crystal & space group & case & experiment & theory & result \\
\hline
Cr3Si-type PtMo$_3$ & - & - & - & PET-OMAD-S (machine-learned potential) & energy of formation -0.12 eV/atom \\
InBNP & Pmc2$_1$ & - & - & DFT (r2SCAN) & density of states within about 0.2 eV of the Fermi level 0.064 states/eV per atom \\
NiRhY$_2$ & P4/mmm & - & - & DFT (r2SCAN) & lowest optical phonon at the zone centre (negative if imaginary) 85.03 cm⁻¹ \\
PrOF & P4/nmm & - & - & DFT-PBEsol & density of states within about 0.2 eV of the Fermi level 2.227 states/eV per atom; spin polarisation near the Fermi level 99.42 %; largest spin moment on one atom 1.844 μB \\
ZrCdK$_2$O$_4$ & I$\bar{4}$ & using the K$_2$CdTiO$_4$ cell parameters & - & G0W0+BSE & binding energy of the lowest direct exciton 0.788 eV; energy of the lowest bright exciton 4.717 eV; refractive index at 589 nm with excitons 1.851 \\
boron trichloride & P6$_3$/m & under 2 GPa pressure & BCl3 (P63/m) at ambient pressure: volume 26.21 Å³/atom (diffraction) & HSE06+D3 & volume 23.0 Å³/atom \\
Hf$_2$GeN & P6$_3$/mmc & - & - & AM05 & density of states within about 0.2 eV of the Fermi level 0.344 states/eV per atom \\
rutile-type zirconium dioxide & - & ε$_{biax}$ = +2% in the (001) plane & unstrained ZrO2 (P21/c): volume 11.73 Å³/atom (298 K, diffraction) & DFT (r2SCAN) & volume 13.2 Å³/atom \\
Rh$_3$V$_2$ & Immm & - & - & hybrid DFT (HSE06) & volume 13.3 Å³/atom \\
Cs6AgAu3I2 & I4mm & - & - & DFT (r2SCAN) & hole mass (harmonic mean over directions) 0.485 m_e; highest zone-centre vibration of the computed cell 77.71 cm⁻¹; energy of mixing from Cs3Au2I and Cs3Ag2I in the P4/mmm structure 1.588 meV/atom \\
SrHN & Cmcm & - & - & r2SCAN+D3(BJ) & static permittivity 11.6 \\
Zn2SnGeP4 & I-4 & +3.6% shear strain between [100] and [001] & - & DFT (r2SCAN) & static permittivity 12.7 \\